crystal  space group  system  method  calculated band gap [eV]  expt.
cubic double perovskite NbYBa$_2$O$_6$  -  (110)-oriented surface, t$_{film}$ = 8.9 Å  HSE06@PBE  3.79  bulk NbYBa2O6 (Fm-3m): band gap = 3.8 eV (powder, diffuse reflectance)
Bi$_2$Sb$_4$S$_3$Te$_6$  Cm  -  HSE06+D3  0.64  -